DFT results

orthorhombic CuAg$_5$ (Amm2, orthorhombic) by MEAM (force field) (remark: without LO-TO splitting) => top optical phonon 173 cm⁻¹
orthorhombic VTi$_2$Ge$_6$ (C222, orthorhombic) by PBEsol (remark: without LO-TO splitting) => top optical phonon 292 cm⁻¹
rhombohedral ordered Ba$_{0.5}$Sr$_{0.25}$Ca$_{0.25}$ (R3m, rhombohedral) by SevenNet-l3i5 (machine-learned potential) (remark: without LO-TO splitting) => top optical phonon 101 cm⁻¹
BiNbO4 (C2/c) by MACE-MPA-0 (machine-learned potential) (remark: without LO-TO splitting) => top optical phonon 713 cm⁻¹ [lab value: BiNbO4 (Pnna): highest zone-centre phonon 894 cm⁻¹ (powder, Raman scattering at room temperature)]
tetragonal Al$_4$CuCo$_3$ (P4/mmm, tetragonal) by MACE-MPA-0 (machine-learned potential) (remark: without LO-TO splitting) => top optical phonon 362 cm⁻¹
Sc4IrCo2 (R-3m) by PBEsol (remark: without LO-TO splitting) => top optical phonon 275 cm⁻¹
tetragonal La$_2$Mg$_5$Ca (I4/mmm, tetragonal) by PET-OMAD-S (machine-learned potential) (remark: without LO-TO splitting) => top optical phonon 225 cm⁻¹
tetragonal Sn$_2$Ca$_4$N (I4$_1$/amd, tetragonal) by PET-OMAD-S (machine-learned potential) (remark: without LO-TO splitting) => top optical phonon 393 cm⁻¹